First-principles data

## Al3SiTi2 (#6)
DFT-PBEsol results
volume per atom: 15.2 Å^3/atom

## CGe3 (#186)
PET-OMAD-S (machine-learned potential) results
volume per atom: 16.9 Å^3/atom

## rutile titania (#136)
DFT-PBE results
volume per atom: 10.7 Å^3/atom
measured: volume = 10.38 Å³/atom (diffraction)

## ordered Sn0.25Ge0.5Si0.25 (#24)
DFT-PBEsol results
volume per atom: 24.7 Å^3/atom

## Mg3SSeTe (#156)
PET-OMat-S (machine-learned potential) results
volume per atom: 27.9 Å^3/atom

## AlInNSb (#160)
DFT-PBE results
volume per atom: 22.7 Å^3/atom

## FeB-type TiSi (Pnma)
DFT-PBEsol results
volume per atom: 14.5 Å^3/atom

## scheelite-type hafnium germanate
SevenNet-l3i5 (machine-learned potential) results
volume per atom: 10.6 Å^3/atom
measured: volume = 10.34 Å³/atom (diffraction)

## Al6Co2Cu3Rh (#65)
vdW-DF2 results
volume per atom: 13.5 Å^3/atom

## Cr2Te3 (R-3)
PET-OMat-S (machine-learned potential) results
volume per atom: 25.3 Å^3/atom
measured: Cr2Te3 (P-31c): volume = 24.27 Å³/atom (diffraction)

## TlAlPAs (P3m1)
DFT (r2SCAN) results
volume per atom: 25.0 Å^3/atom

## FeNi (#166)
DFT-PBEsol results
volume per atom: 10.8 Å^3/atom
measured: FeNi (P4/mmm): volume = 11.49 Å³/atom (diffraction)